First-principles data

PBEsol+D3(BJ) gives InGaSe2 [P4/mmm] a calculated bandgap of 0.00 eV.
HSE06@PBE gives tetragonal CSi7 [I-42m, tetragonal] a calculated bandgap of 0.97 eV.
DFT (PBE) gives tetragonal Zr2Ge2TeO [P4mm, tetragonal] (under an applied pressure of 7.5 GPa) a calculated bandgap of 0.00 eV.
vdW-DF-cx gives monoclinic LuScSi2O7 [C2, monoclinic] a calculated bandgap of 4.79 eV.
HSE06@PBE gives tetragonal GeSi5N8 [I-4, tetragonal] ((100) biaxial strain, ε = +1.5%) a calculated bandgap of 4.91 eV.
HSE06@PBE gives rhombohedral AuSbSSe [R3m, rhombohedral] (under an applied pressure of 3 GPa) a calculated bandgap of 0.95 eV.
DFT-LDA gives monoclinic La3YO6 [Pm, monoclinic] ((001) biaxial strain, ε = -0.5%) a calculated bandgap of 3.70 eV.
PBE+D3(BJ) gives trigonal GaB3N2P2 [P3m1, trigonal] a calculated bandgap of 0.00 eV.
DFT-LDA gives LiInO2 [P41212] a calculated bandgap of 1.76 eV. In the lab, LiInO2 (tetragonal, I41/amd) shows a band gap of 4.0 eV (powder, UV-vis diffuse reflectance).
DFT-LDA predicts that monoclinic Sc3In3AlN7 [Cm, monoclinic] has a calculated bandgap of 1.22 eV.
r2SCAN meta-GGA predicts that orthorhombic Hf2ZrTiO8 [Pmm2, orthorhombic] has a calculated bandgap of 2.71 eV.
GLLB-SC predicts that 4H-carborundum [P63mc, hexagonal] has a calculated bandgap of 3.64 eV. In experiments on it, the band gap is 3.3 eV (4H, indirect).
HSE06@PBE gives trigonal CdHgZn2S4 [P3m1, trigonal] (under an applied pressure of 2 GPa) a calculated bandgap of 1.66 eV.
PBEsol0 predicts that rhombohedral In3AlO6 [R3, rhombohedral] has a calculated bandgap of 4.02 eV.
rSCAN gives CdZnW4O10 [Amm2] a calculated bandgap of 0.00 eV.
GW (G₀W₀@LDA) predicts that cubic barium dichloride has a calculated bandgap of 7.83 eV.
HSE06@PBE predicts that orthorhombic W2S3Se [Pmm2, orthorhombic] (uniaxial strain ∥ [001]: +2%, transverse dimensions constant) has a calculated bandgap of 1.27 eV.
DFT (PBE) predicts that rhombohedral Al2SeS [R3m, rhombohedral] (under an applied pressure of 4.5 GPa) has a calculated bandgap of 0.83 eV.
DFT (PBE) predicts that Pd3Au3Al2 [R-3m] (on the lattice of Pd3Au3Sn2) has a calculated bandgap of 0.00 eV.
PBE0@PBE gives trigonal Hf2Zr2SnS10 [P-3m1, trigonal] (+1.5% biaxial strain parallel to (0001), zero out-of-plane strain) a calculated bandgap of 2.51 eV.
DFT (PBEsol) gives Li2VBiO6 [R3] (on the lattice of Li2NbBiO6) a calculated bandgap of 1.18 eV.
B3LYP gives monoclinic rubidium hydroxide [P21/m, monoclinic] ((001) biaxial strain, ε = +1.6%) a calculated bandgap of 4.94 eV.
WC predicts that hexagonal HfSiC2 [P63mc, hexagonal] has a calculated bandgap of 0.98 eV.
HSE06@PBE predicts that monoclinic Cd3HgTe4 [Cm, monoclinic] ((010) biaxial strain, ε = -1%) has a calculated bandgap of 1.03 eV. Experiment gives Cd0.75Hg0.25Te (alloy, F-43m) an optical gap of 1.15 eV (film, electrodeposited as x = 0.72, annealed at 300 C with Hg loss, optical absorption).
PBE0@PBE predicts that orthorhombic SnSi5 [Imm2, orthorhombic] (under an applied pressure of 1 GPa) has a calculated bandgap of 1.47 eV.
PBE+D3 gives cubic mercury(II) telluride [F-43m, cubic] (under an applied pressure of 1 GPa) a calculated bandgap of 0.00 eV. As measured, HgTe (zincblende, F-43m) at ambient pressure has a band gap of 0.0 eV (298 K, zero-gap, direct).
DFT-LDA gives Ta2Nb2V2C5N [Pm] a calculated bandgap of 0.00 eV.
PBE+rVV10L gives B2 WMo [Pm-3m] (+1.5% biaxial strain in the (001) plane, other dimensions held) a calculated bandgap of 0.00 eV.
rev-vdW-DF2 predicts that hexagonal tungsten(IV) oxide [P63/mmc, hexagonal] has a calculated bandgap of 1.04 eV.
HSE06 hybrid DFT gives monoclinic ScAlSi2O7 [C2, monoclinic] a calculated bandgap of 6.52 eV.
DFT (PBEsol) predicts that cubic copper tantalum telluride [P-43m, cubic] has a calculated bandgap of 1.04 eV.
mBJ gives ZnNi3O4 [R-3m] (+1% biaxial strain in the (0001) plane) a calculated bandgap of 3.67 eV.